Sc3VFe4 [R-3m, rhombohedral] by DFT-PBEsol → net spin moment 0.1 Bohr magnetons per atom
Dy2O2Se [P-3m1, trigonal] by DFT-HSE06 → net spin moment 2.0 Bohr magnetons per atom
Ni2Fe2Co2Pd [Cm], R3m order with 0% unlike pairs by r2SCAN-L → net spin moment 1.5 Bohr magnetons per atom
MgTiFe4 [F-43m, cubic] by DFT-PBEsol (remark: doubtful) → net spin moment 0.9 Bohr magnetons per atom
triuranium octoxide [Cmmm, orthorhombic], starting from the C222 structure by rVV10+U → net spin moment 0.2 Bohr magnetons per atom
fct CoPt, +4.5% equibiaxial strain in (001) by PBEsol+SOC → net spin moment 1.1 Bohr magnetons per atom; vs expt.: unstrained CoPt (P4/mmm): net moment = 1.2 μB/atom
EuCo2Sb2 [I4/mmm, tetragonal] by DFT-PBEsol → net spin moment 1.7 Bohr magnetons per atom
Mn2MoN [R3m, rhombohedral], +1% equibiaxial strain in (11-20) by DFT-HSE06 → net spin moment 1.3 Bohr magnetons per atom
VFe8 [I4/mmm], -0.75% biaxial strain in the (001) plane by DFT-PBEsol (remark: doubtful) → net spin moment 1.7 Bohr magnetons per atom
TiMnTe4 [P-3m1] by DFT-HSE06 → net spin moment 0.5 Bohr magnetons per atom
CoPt4 [I4/mmm, tetragonal], -1.6% equibiaxial strain in (001) by DFT-PBEsol → net spin moment 0.5 Bohr magnetons per atom
Sr3NbFe2S9 [P-3m1, trigonal] by DFT (LDA) → net spin moment 0.4 Bohr magnetons per atom
FePd5 [Cmmm] by mBEEF → net spin moment 0.9 Bohr magnetons per atom
CoNi2O4 [Fd-3m], on the lattice of CoFe2O4 by DFT-PBEsol (remark: doubtful) → net spin moment 0.1 Bohr magnetons per atom
U3ReO12 [Im-3m] by TM → net spin moment 0.1 Bohr magnetons per atom
Cr2TiW2N5 [P3m1], +2% biaxial strain in the (0001) plane by DFT-PBEsol → net spin moment 0.2 Bohr magnetons per atom